{"compound": "A15 Nb3In", "system": "(110) in-plane biaxial strain of +1%", "experimental value": "unstrained Nb3In (Pm-3n): volume = 18.64 Å³/atom (diffraction)", "method": "PBEsol", "volume [Å³/atom]": 18.3}
{"compound": "SrCoSi", "space_group": "P4/nmm", "method": "HSE06", "volume [Å³/atom]": 22.7}